First-principles data

Calculations on ZnSnO3 (zinc metastannate) (C2/m) with r2SCAN meta-GGA yield a computed min. direct gap of 2.098 eV. Experiment gives ZnSnO3 (R-3) a band gap of 3.7 eV (powder, optical absorption).